compound; symmetry; system; theory; remark; result; experiment
SrGaSiH; P3m1; -2.4% equibiaxial strain in (10-10); rev-vdW-DF2; -; atomic volume 17.9 Å^3/atom; unstrained SrGaSiH (P3m1): volume = 19.00 Å³/atom (diffraction)
Tl2Se; P-3m1; cell parameters taken from In2Se; r2SCAN; -; bulk modulus B 46 GPa; -
Al2CS; I-42d; -; SevenNet-l3i5 (machine-learned potential); -; "second-order elastic constant C44 76.03 GPa; VRH Poisson's ratio 0.305; speed of sound (longitudinal, polycrystalline) 8.454 km s⁻¹; transverse acoustic velocity v_T in polycrystalline form 4.479 km s⁻¹; Debye temperature Θ_D from the average sound velocity 596.8 K"; -
CrS; P63/mmc; -; PET-OMat-S (machine-learned potential); not the ground state; atomic volume 14.9 Å^3/atom; volume = 14.81 Å³/atom (diffraction)
Mg4La2PtZn; Amm2; -; PET-OMAD-S (machine-learned potential); -; lowest optical phonon frequency at Γ (imaginary shown as negative) -115.6 cm-1; -
Nb2TiMo; P4/mmm; cell parameters taken from Nb2WMo; PET-OMat-S (machine-learned potential); -; bulk modulus B 169 GPa; -
BaMgCu2P2; P-3m1; -1.5% equibiaxial strain in (10-10); r2SCAN; -; "DOS within ~0.2 eV of E_F 0.068 states/eV per atom; strain energy per atom 4.033 meV/atom; mean in-plane stress (negative in compression) -2.153 GPa"; -
WO3; P-421m; -; TASK; -; calculated bandgap 2.00 eV; WO3 (phase not stated): band gap = 2.8 eV (orthorhombic)
In6P4AsSb; P3m1; at 1.5 GPa; r2SCAN; -; "unit cell dimension a 4.228 Å; c lattice constant 20.96 Å; crystal density 5.167 g/cm^3; average nearest-neighbour interatomic distance 2.576 Å; shortest In–X distance (X in the first shell) 2.547 Å; longest center-to-vertex distance in the In coordination polyhedron 2.808 Å"; -
Al2Ga2N3As; P3m1; -1.2% uniaxial strain along [0001]; PET-OMat-S (machine-learned potential); -; "strain energy per atom 1.294 meV/atom; σ (uniaxial, tension positive) -2.634 GPa"; -
Ag2Se; Pn-3m; -; AM05; -; atomic volume 30.9 Å^3/atom; Ag2Se (P212121): volume = 19.80 Å³/atom (diffraction)
WSi; P213; -; PBEsol; -; formation energy from the elements -0.27 eV per atom; -